Computed values

Compound	Space group	Case	experimental value	Functional	Remark	Mean atomic volume [Å3/atom]
LiNa2PSe4	I-4, No. 82	-	-	LDA	-	23
Nb2CdO6	C2/m, No. 12	-	-	r²SCAN	-	13
Mn3Nb2Sc	P4/mmm, No. 123	-	-	HSE	doubtful: the run may have ended in a false, metastable or unconverged electronic or spin state	16
In7P2As2Sb3	R3m, No. 160	uniaxial [0001] strain of -2.4%	-	GGA-PBEsol	-	30
RbLiSeO4	F-43m	-	-	WC	-	19
MgCaO2	Pmmn, No. 59	-	-	LDA	-	11
ZnCu2Sc3	P4/mmm, No. 123	-	-	GGA-PBEsol	-	17
Pt6VTa	Cmmm, No. 65	+2.4% (001) biaxial strain	-	MS-PBEl	-	15
post-perovskite SnCaO3	-	uniaxial [100] strain of -2%	unstrained SnCaO3 (Pm-3m): volume = 10.97 Å³/atom (diffraction)	r²SCAN	-	12
Zr2N	I4_1/amd, No. 141	-	-	r2SCAN+SOC	-	16
BaAs2B2O7	R32, No. 155	-	-	PET-OMAD-S (machine-learned potential)	-	13
PbCr5	Cmmm, No. 65	-	-	BEEF-vdW	doubtful	15
sodalite-type Al6Ca4O13	-	-	volume = 15.12 Å³/atom (diffraction)	GGA-PBEsol	-	15
Be2MgSeS2	Cc, No. 9	uniaxial [001] strain of -2.4%	-	SG4	-	17
NiPt2W	Pmmm, No. 47	-	-	HSEsol+SOC	-	14
Ag3Te	Pm-3m	-	-	GGA-PBEsol	-	19
Ni2RhNb	P4/mmm, No. 123	-	-	GGA-PBEsol	-	13
AgSnSb2	Cmmm	-	-	HISS	-	26
TaGeSe2	P-6m2, No. 187	-	-	GGA-PBEsol	-	21
YBa3	Cmmm, No. 65	-	-	r2SCAN+SOC	-	53
ScRbSbH	P3m1, No. 156	-	-	HSE	-	32
LiI	P-3m1, No. 164	-	LiI (Fm-3m): volume = 27.00 Å³/atom (diffraction)	rVV10	-	32
GaInSe2	P3m1, No. 156	at 2 GPa	-	HSE06+D3	-	26
WCaO4	P2/c, No. 13	-	WCaO4 (I41/a): volume = 13.03 Å³/atom (diffraction)	PET-OMat-S (machine-learned potential)	-	14
SnNbTiHf	P4mm, No. 99	-	-	LDA	-	18
In2SbBi	I-42d	-	-	r²SCAN	-	37
AuSc2Mg	Fm-3m, No. 225	-	-	LDA	-	19
rock-salt CaO	Fm-3m	at 4 GPa	CaO (Fm-3m) at ambient pressure: volume = 13.94 Å³/atom (298 K, diffraction)	rigid-ion Morse (force field)	-	13
HgPb2S3	Cmcm, No. 63	-	-	LDA	-	23
Mg4Hg2SeTe5	P3m1, No. 156	uniaxial [11-20] strain of -1.6%	-	r²SCAN	-	33
LuYH4	P4/mmm, No. 123	periodic 1/1 multilayer	-	r2SCAN+D3(BJ)-ATM	-	11
BaPdPO6	P312	-	-	HSE	-	13